Computed values

With r²SCAN+rVV10, we obtain for PbBeS2 (P3m1) an atomic volume of 22.4 A^3/atom.
Calculations on cubic Li₂PdAg (Fm3̄m, cubic) with PET-MAD-S 1.6 (machine-learned potential) yield an atomic volume of 14.0 A^3/atom.
With MEAM (force field), we obtain for trigonal Fe₃Co₂Mn (P3̄m1, trigonal) (ε_biax = +0.5% in the (0001) plane) an atomic volume of 11.8 A^3/atom.
Calculations on Mg5Co9P7 (P-6) (-1% uniaxial strain along [0001]) with GGA-PBE yield an atomic volume of 12.7 A^3/atom.
With PBE+U, we obtain for monoclinic Ge₂Mn₃O₈ (P2₁/c, monoclinic) an atomic volume of 12.4 A^3/atom.
Calculations on KScSn2O6 (Amm2) (at 8 GPa) with r²SCAN yield an atomic volume of 12.6 A^3/atom.
In the lab, SiO2 (P6222) shows a volume of 13.23 Å³/atom (diffraction). Calculations on hexagonal SiO₂ (P6₂22, hexagonal) with GGA-PBE yield an atomic volume of 14.0 A^3/atom.
With GGA-PBE, we obtain for Nb2Ni21B6 (Fm-3m) an atomic volume of 10.0 A^3/atom.
In experiments on unstrained Ru (P63/mmc), the volume is 13.57 Å³/atom (diffraction). Calculations on hcp Ru (ε_biax = -1.5% in the (101̄0) plane) with DFT-LDA yield an atomic volume of 12.7 A^3/atom.
In the lab, Ni (Fm-3m) shows a volume of 10.94 Å³/atom (diffraction). With GGA-PBE, we obtain for body-centered cubic Ni an atomic volume of 11.0 A^3/atom.
Calculations on Cd2SSe (Pmn21) with r²SCAN yield an atomic volume of 27.1 A^3/atom.
With CHGNet 0.3.0 (machine-learned potential), we obtain for trigonal SnGe₂Se₂Te (P3m1, trigonal) (uniaxial strain ε = -0.75% along [112̄0]) (remark: doubtful: it relaxed to a cell whose proportions differ from the given one's by over 8%) an atomic volume of 26.9 A^3/atom.
When LaAs (Fm-3m) is measured, the volume is 29.09 Å³/atom (diffraction). With GGA-PBEsol, we obtain for hexagonal LaAs (P6₃/mmc, hexagonal) (NiAs-type before relaxation) an atomic volume of 29.5 A^3/atom.
With MACE-MPA-0+D3(BJ) (machine-learned potential), we obtain for Mg2Zn4SSe5 (P3m1) an atomic volume of 23.4 A^3/atom.
With PET-OMat-S (machine-learned potential), we obtain for Bi2FeAlO6 (P4/mmm) (at 8 GPa) an atomic volume of 10.7 A^3/atom.
Calculations on trigonal W₃NbS₇Se (P3m1, trigonal) (ε_biax = -1% in the (0001) plane) with PBE+D3(BJ) yield an atomic volume of 17.7 A^3/atom.
Calculations on Pb6HgZnSe8 (P2/m) (+1.2% biaxial strain in the (001) plane) with GGA-PBE yield an atomic volume of 30.0 A^3/atom.
With PBE+D3, we obtain for orthorhombic In₂GaP₃ (Imm2, orthorhombic) (uniaxial strain ε = +1.5% along [100]) an atomic volume of 24.3 A^3/atom.
With MACE-MPA-0 (machine-learned potential), we obtain for orthorhombic TiW (Cmmm, orthorhombic) (ε_biax = -2% in the (001) plane) an atomic volume of 15.7 A^3/atom.
Calculations on tetragonal Al₃PAs₂ (I4̄m2, tetragonal) (uniaxial strain ε = +0.75% along [100]) with PET-MAD-S 1.6+D3(BJ) (machine-learned potential) yield an atomic volume of 21.9 A^3/atom.
Calculations on orthorhombic HfZr₂S₆ (Immm, orthorhombic) with GGA-PBEsol yield an atomic volume of 19.6 A^3/atom.
With GFN1-xTB (tight binding), we obtain for SnSi3 (Fmm2) an atomic volume of 25.4 A^3/atom.
Calculations on trigonal CdZn₂S₂Se (P3m1, trigonal) with Stillinger-Weber (force field) yield an atomic volume of 22.2 A^3/atom.
With SevenNet-0 (machine-learned potential), we obtain for tetragonal MnFePd₃Ni₃ (P4̄m2, tetragonal) (uniaxial strain ε = +1% along [110]) an atomic volume of 13.1 A^3/atom.